DFT results

Crystal  Space group  Case  Functional  Remark  Highest zone-center phonon frequency [cm⁻¹]  experiment
NbWMo₂Ge₈  Pmmm, No. 47  -  MACE-MPA-0 (machine-learned potential)  without LO-TO splitting  250  -
2H-Ag  -  +0.75% biaxial strain parallel to (0001)  EAM (force field)  without LO-TO splitting  172  -
Hg8S5Se3  P3m1  -  Stillinger-Weber (force field)  without LO-TO splitting  343  -
GaAl₂P₃  P3m1, No. 156  constrained to the GaAl₂As₃ lattice  SevenNet-0+D3(BJ) (machine-learned potential)  without LO-TO splitting  373  -
ordered TaSi₀.₅Ge₀.₅  Pmm2, No. 25  -  DFT (PBE)  without LO-TO splitting  360  -
Zn3In2Te6  P3m1  -  PBE+D3(BJ)  without LO-TO splitting  206  -
La₂Ag₂Hf₃O₁₀  I4/mmm, No. 139  -  MACE-MPA-0+D3(BJ) (machine-learned potential)  without LO-TO splitting  756  -
CuSnO₂  P4mm, No. 99  -  PBE+D3(BJ)  without LO-TO splitting  529  -
MgSiO₃ ilmenite  -  -  r2SCAN meta-GGA  without LO-TO splitting  797  highest zone-centre phonon 802 cm⁻¹ (powder, 293 K, Raman spectroscopy)
NiSi₂  Fm-3m, No. 225  uniaxial strain ∥ [001]: +1.2%  GFN1-xTB (tight binding)  without LO-TO splitting  195  -
CdTe  -  -  PBE+D3(BJ)  without LO-TO splitting  142  highest zone-centre phonon 141 cm⁻¹ (Raman scattering)
CdPbSe₂  P3m1, No. 156  -  PET-OMat-S (machine-learned potential)  without LO-TO splitting  164  -
ordered CoNiGe₀.₅Si₁.₅  Pm, No. 6  -  MACE-MPA-0 (machine-learned potential)  without LO-TO splitting  374  -
SiCO₄  P6₃mc, No. 186  -  SevenNet-0+D3(BJ) (machine-learned potential)  without LO-TO splitting  1312  -
ordered Hf₀.₅Zr₀.₅SnS₄  C2/m, No. 12  -  MACE-MPA-0+D3(BJ) (machine-learned potential)  without LO-TO splitting  333  -
ordered Ge₀.₁₂₅Si₀.₈₇₅  P-4m2, No. 115  -  Tersoff (force field)  without LO-TO splitting  529  -
β-SiC  -  +3% [110] uniaxial strain, lateral dimensions fixed  Vashishta (force field)  without LO-TO splitting  854  unstrained SiC (3C (zinc blende), F-43m): highest zone-centre phonon 797.5 cm⁻¹ (292 K, FTIR reflectance)
AuIn  P4/mmm  +3% uniaxial strain along [001], other dimensions held  MACE-MPA-0 (machine-learned potential)  without LO-TO splitting  72  -
ordered Ge₀.₇₅Si₀.₂₅  R3m, No. 160  +1.2% biaxial strain parallel to (11-20)  DFT (PBE)  without LO-TO splitting  374  -
La₂Si₂O₇  Fd-3m, No. 227  -2.4% [001] uniaxial strain, lateral dimensions fixed  MACE-MPA-0+D3(BJ) (machine-learned potential)  without LO-TO splitting  701  -
orthorhombic Ca₂Si  Pnma, No. 62  uniaxial strain ∥ [010]: -3%  DFT (PBEsol)  without LO-TO splitting  267  -
ordered In₀.₅Ga₀.₅Se₀.₂₅Te₀.₇₅  Fmm2, No. 42  -  DFT (PBE)  without LO-TO splitting  198  -
K2SnGeBr6  Pm  -  PET-MAD-S 1.6 (machine-learned potential)  without LO-TO splitting  223  -
WS₂  -  atomically thin sheet, +3% in-plane biaxial strain  GFN1-xTB (tight binding)  without LO-TO splitting  429  -
PbHgSTe  Pmm2, No. 25  -  DFT-LDA  without LO-TO splitting  223  -
CuZnO₂  P-4m2, No. 115  -  SevenNet-l3i5 (machine-learned potential)  without LO-TO splitting  439  -
SnO2  C2221  on the lattice of TiO2  DFT (PBE)  without LO-TO splitting  885  unstrained SnO2 (rutile (cassiterite), P42/mnm): highest zone-centre phonon 773 cm⁻¹ (Raman)
alpha-quartz GeO2  P3221  -  DFT (PBE)  without LO-TO splitting  882  highest zone-centre phonon 960 cm⁻¹ (Raman)
TlAlSb₂  P-4m2, No. 115  -  DFT (PBEsol)  without LO-TO splitting  289  -
ordered Ge₀.₅Sn₀.₅S₂  -  atomically thin sheet  PBE+D3(BJ)  without LO-TO splitting  376  -
Ta2CrCN2  P-6m2  -  PET-OMat-S (machine-learned potential)  without LO-TO splitting  704  -
Al2NP  P3m1  -  DFT (PBE)  without LO-TO splitting  632  -